crystal  space group  case  functional  result  expt.
zinc-blende boron nitride  -  -  GLLB-SC  hole mass (harmonic mean over directions) 0.417 m_e  -
K4ZnAs2  R-3m  at a pressure of 1.5 GPa  r2SCAN  mean electron mass 0.27 m_e  -
LiNbO3-type lithium osmate  R3c  -  PBEsol  density of states within about 0.2 eV of the Fermi level 0.537 states/eV per atom; shear modulus (Hill average) 88.03 GPa; Young's modulus (Hill average) 225.6 GPa; elastic constant C11 285.7 GPa; elastic constant C12 76.05 GPa; elastic constant C13 143.6 GPa  -
zinc(II) selenide  -  +2% equibiaxial strain in (001)  TASK  calculated smallest direct gap 2.759 eV  unstrained ZnSe (F-43m): band gap 2.6 eV (300 K)
ordered InP0.5As0.5  P-4m2  -  GFN1-xTB (tight binding)  volume 27.2 Å³/atom  -
aluminum  -  +1.5% biaxial (001) strain at constant perpendicular cell length  PBEsol  resistivity times mean free path, ρλ (in the basal plane) 4.897 10⁻¹⁶ Ω m²; resistivity times mean free path, ρλ (along c) 5.041 10⁻¹⁶ Ω m²  -
NaInS2  C2/m  -  PBEsol  bulk modulus 51 GPa  -
zinc-blende GaAs  F-43m  at 4 GPa  GFN1-xTB (tight binding)  volume 22.6 Å³/atom  GaAs (F-43m) at ambient pressure: volume 22.59 Å³/atom (diffraction)